[CHGNet 0.3.0 (machine-learned potential)] VCrCN (No. 160), at 5 GPa: V/N = 8.6 Å³/atom
[SevenNet-0 (machine-learned potential)] Ag3PS4 (No. 31), biaxially strained by +3.6% in the (001) plane: V/N = 22.5 Å³/atom; vs measured: unstrained Ag3PS4 (Pmn21): volume = 21.32 Å³/atom (diffraction)